Calculated properties

We ran DFT-LDA on HgZn2S3 in P3m1 (-0.5% biaxial strain in the (0001) plane) and found that its electron effective mass is 0.09 electron masses.

When Sr$_{2}$VSnS$_{6}$ in P$\bar{3}$m1 (at 6 GPa) is calculated with HSE06 hybrid DFT, the largest spin moment on one atom is 1.048 μB.

When NbPt$_{3}$S$_{6}$Se$_{2}$ in P2/m (at 4 GPa) is calculated with PBE+D3(BJ), the calculated band gap is 0.00 eV.

When a two-dimensional crystal of CoNiO$_{4}$ (uniaxially strained by +2% along a shortest lattice vector, transverse dimensions unchanged) is calculated with GGA-PBEsol, the magnetic moment is 0.17 μB per atom.

When trigonal YLuAl₂O₆ in P-3m1, No. 164 (at 10 GPa) is calculated with GGA-PBEsol, the change in volume is -4.627 %.

When tetragonal strontium hafnium oxide is calculated with GGA-PBE, the calculated smallest direct gap is 4.125 eV. Experimentally, SrHfO3 (Pnma) has a band gap of 6.1 eV (film, spectroscopic ellipsometry).

We ran vdW-DF-cx on Nb$_{2}$CN in R$\bar{3}$m and found that its density of states within about 0.4 eV of the Fermi level is 0.320 states/eV per atom.

When Sn$_{2}$SiGe$_{3}$ in P3m1 ((0001) biaxial strain, ε = +1.5%) is calculated with GGA-PBEsol, the calculated band gap is 0.00 eV.

When Ti$_{3}$Nb$_{2}$N$_{5}$ in R$\bar{3}$m (at 3 GPa) is calculated with GGA-PBE, the density of states within about 0.2 eV of the Fermi level is 0.402 states/eV per atom.

When K$_{4}$CuCrS$_{4}$ in I222 ((001) biaxial strain, ε = +2%) is calculated with GGA-PBEsol, the longest distance from S to its first shell of neighbours is 2.349 Å and the strain normal to the (001) plane is -1.842 %.

We ran PBE0@PBE on InAl$_{3}$O$_{6}$ in R3 ((10$\bar{1}$0) biaxial strain, ε = -0.75%) and found that its calculated smallest direct gap is 6.049 eV.

We ran r2SCAN meta-GGA on Ba$_{2}$MnFeF$_{8}$ in P2$_{1}$/m and found that its largest spin moment on one atom is 4.590 μB.